Calculations on the (1 1 0) facet of chalcopyrite ZnSnN₂ (space group I4̄2d, No. 122) (top layer ZnSnN₂, then ZnSnN₂, from the bulk band edges) with HSE06 hybrid DFT yield an E_vac − E_VBM of 6.09 eV. With HSE06 hybrid DFT, we obtain for Si on Ge's site next to a vacancy of Ge in alpha-quartz GeO2 (space group P3121) (remark: Si_Ge–v_Ge(0) has rearranged away from the named sites; the host may rearrange around Si_Ge–v_Ge(0); Si_Ge–v_Ge can rearrange into a lower defect) a metastable acceptor ionization energy (-/0) of 3.92 eV and a metastable (-/0) charge transition level below the CBM of 1.55 eV. Calculations on a disordered solid solution of Mg₀.₈₇₅Ni₀.₁₂₅S (space group Fm3̄m, No. 225) with r2SCAN meta-GGA yield a ΔH_mix of 22.2 meV per atom, an Ω (regular solution model) of 0.406 eV per shared site, a net spin moment ms of 0.00 μB per atom, a density of 2.93 g/cm^3 and an excess volume relative to Vegard's law of 0.4 %. With r2SCAN meta-GGA, we obtain for BiZn₂O₂(PO₄) (space group Pnma, No. 62) a minimum phosphorus–oxygen bond distance d_min of 1.53 Å, a minimum zinc–oxygen bond distance d_min of 1.98 Å and a minimum bismuth–oxygen bond distance d_min of 2.19 Å. Calculations on a Feᵢ center in MgO with HSE06 hybrid DFT (remark: further charges may be stable) yield a (2+/3+) charge transition level above the VBM of 1.03 eV, a (2+/3+) charge transition level below the CBM of 5.51 eV, a (+/2+) charge transition level above the VBM of 3.45 eV, a (+/2+) charge transition level below the CBM of 3.09 eV, a (0/+) charge transition level above the VBM of 5.47 eV and a donor ionization energy (0/+) of 1.07 eV. Calculations on the (100) surface of CuSbSe (space group Pnma) (ending in CuSe over Sb) with r2SCAN meta-GGA yield a displacement of surface selenium atoms away from the middle of the slab of 0.05 Å and a displacement of surface copper atoms away from the middle of the slab of -0.49 Å. With HSE06 hybrid DFT, we obtain for the (101̄0) facet of BaZn₂V₂O₈ (space group P3̄, No. 147) (top layer a half-occupied layer of Ba, then O, from the bulk band edges) a conduction band minimum below the vacuum level of 2.22 eV. With r²SCAN+rVV10 with HSE06 band edges, we obtain for a Va_{P} center in Sb₄(P₂Se₆)₃ (space group P2₁/c, No. 14) (4e site (0.25, 0.65, 0.69)) a ZPL (e⁻ capture at q = 0) of 1.21 eV, a relaxation energy E_rel (electron capture, initial charge 0) of 0.60 eV, an average phonon energy for electron capture in charge state 0 of 17 meV, a Huang–Rhys factor (lower bound) for electron capture in the 0 charge state of 36.6, a classical electron capture barrier ΔEb (initial charge 0) of 0.15 eV and a PL peak position for radiative electron capture by the 0 charge state of 0.61 eV. With r2SCAN meta-GGA, we obtain for the (101̄0) facet of Zr₃O (space group P6₃22, No. 182) (top layer Zr₂O, then 2 Zr) a mean in-plane tensile surface stress of 1.1 N/m. With r²SCAN with HSE06 band edges, we obtain for interstitial H in Ag2SnGeS4 (space group Pmn21) (remark: further charges may be stable) a (-/+) charge transition level above the VBM of 1.27 eV and a (-/+) charge transition level below the CBM of 0.92 eV. Calculations on a F_{O} center in BiO(IO₃) (space group Pca2₁, No. 29) (Wyckoff site 4a, x = 0.24, y = 0.0, z = 0.74) with DD-RSH-CAM yield a (-/+) charge transition level above the VBM of 3.36 eV and a (-/+) charge transition level below the CBM of 0.87 eV. Calculations on the (0001) facet of BaCu₄As₂ (space group R3̄m, No. 166) (top layer Cu, then Cu and As) with r2SCAN meta-GGA yield a mean in-plane tensile surface stress of -0.3 N/m. With r2SCAN meta-GGA, we obtain for the (010) surface of ScGe2 (space group Cmcm) (ending in half a plane of Ge over Sc) a mean in-plane tensile surface stress of -0.3 N/m. With HSE06 hybrid DFT, we obtain for a Hᵢ center in wurtzite-stannite Cu₂HgSiS₄ a (-/+) charge transition level above the VBM of 1.23 eV and a (-/+) charge transition level below the CBM of 0.41 eV. Calculations on a Va_{Zn}⁰ center in Zn₂Ti₃O₈ (space group P4₃32, No. 212) (Zn-rich) with r2SCAN meta-GGA yield a Δμ_tot of 0.0 μ_B. With r2SCAN meta-GGA, we obtain for the (0001) facet of Ge₂TeSe (space group R3̄m, No. 166) (top layer a half-occupied layer of Ge, then Se, from the bulk band edges) an E_vac − E_VBM of 4.24 eV. With r²SCAN+rVV10, we obtain for NaTcCl4 (space group P-1) a monolayer thickness between outermost atomic centers of 3.17 Å, a bulk interlayer spacing of 5.92 Å and a shortest interlayer contact distance d_min of 3.53 Å. With r²SCAN with HSE06 band edges, we obtain for Bi on Ta's site in Aurivillius-phase SrBi2Ta2O9 (space group Cmc21) a (2-/0) charge transition level above the VBM of 2.25 eV and a (2-/0) charge transition level below the CBM of 1.50 eV. Calculations on a N_{Se} center in BaB₂Se₄ (space group Cc, No. 9) (Wyckoff site 4a, x = 0.31, y = 0.05, z = 0.79) with r²SCAN+rVV10 with HSE06 band edges (remark: further charges may be stable) yield a number of unpaired electrons (q = 0) of 1 and a number of unpaired electrons (q = -1) of 0.00. With r²SCAN+rVV10 with HSE06 band edges, we obtain for a Va_{Zn} center in leiteite (ZnAs₂O₄) a number of unpaired electrons (q = -1) of 1 and a number of unpaired electrons (q = -2) of 0.00. Calculations on a C_{Sb} center in Al₈SbAs₇ (space group F4̄3m, No. 216) (at the chemical potential limit most favorable to the defect) with r²SCAN with HSE06 band edges yield an E_f(q = 0, EF = E_VBM) of 1.28 eV and an E_f(q = -1, EF = E_VBM) of 1.36 eV. Calculations on O on As's site next to Si on Ga's site in zinc-blende GaAs (space group F-43m) with HSE06 hybrid DFT (remark: O_As–Si_Ga(-2) has rearranged away from the named sites; the host may rearrange around O_As(-1)) yield a binding energy of the complex (energy released on pairing) for EF at the CBM of 1.17 eV. Calculations on the (0001) facet of Mn₂S₃ (space group R3̄, No. 148) (top layer a half-occupied layer of Mn, then 3 S) with r2SCAN meta-GGA yield a displacement of surface manganese atoms away from the middle of the slab of -0.58 Å. With r2SCAN meta-GGA, we obtain for a dilute Ag solute in CaIr3Si7 (space group R-3c) (remark: it replaces Ir) a ΔH_sol at saturation of 0.94 eV and a volume change of 6.1 Å³ per solute atom. Calculations on the (0 1 0) facet of Tm₂NiSn₆ (space group Cmmm, No. 65) (top layer Tm, then Sn) with r2SCAN meta-GGA yield a work function Φ of 2.88 eV. Calculations on Ba at infinite dilution in 3R graphite (C) with r²SCAN+rVV10 (remark: it replaces C) yield an enthalpy of solution from the pure element of 7.65 eV, a ΔH_sol at saturation of 8.77 eV, a volume change of 4.8 Å³ per solute atom and an E_bind of the solute with its most strongly bound neighboring vacancy of 6.84 eV. With r²SCAN with HSE06 band edges, we obtain for a C_{O} center in BaTi₂O₅ (space group Pnma, No. 62) (4c site at fractional coordinates (0.33, 0.25, 0.07), growth optimized for forming this defect) (remark: further charges may be stable) an E_f(q = -2, EF = E_VBM) of 10.41 eV. Calculations on the (101̄1) facet of Mg₃Ga₂S₆ (space group R3, No. 146) (top layer a half-occupied layer of Ga, then S, from the bulk band edges) with HSE06 hybrid DFT yield a conduction band minimum below the vacuum level of 4.03 eV. Calculations on the (1 0 1) facet of Mg₄Pt₃Au (space group P4/mmm, No. 123) (top layer a half-occupied layer of Pt, then Mg and Pt) with r2SCAN meta-GGA yield an E_surf of 1.63 J m-2. Calculations on a Va_{Ti}⁰ center in TiTaC₂ (space group P4/mmm, No. 123) (Ti-rich) with r2SCAN meta-GGA yield a ΔEf of 5.95 eV. With r2SCAN meta-GGA, we obtain for ZnSnF₆ (space group R3̄, No. 148) a mean atomic volume of 13.3 Å3/atom. Experiment gives it a volume of 13.55 Å³/atom (diffraction). Calculations on a Va_{Be} center in Be₂Ge₂AsP₃ (space group C2, No. 5) with r²SCAN with HSE06 band edges yield a (+/2+) charge transition level above the VBM of 0.23 eV, a (+/2+) charge transition level below the CBM of 1.25 eV, a (0/+) charge transition level above the VBM of 0.44 eV, a donor ionization energy (0/+) of 1.04 eV, an acceptor ionization energy (-/0) of 0.63 eV and a (-/0) charge transition level below the CBM of 0.85 eV.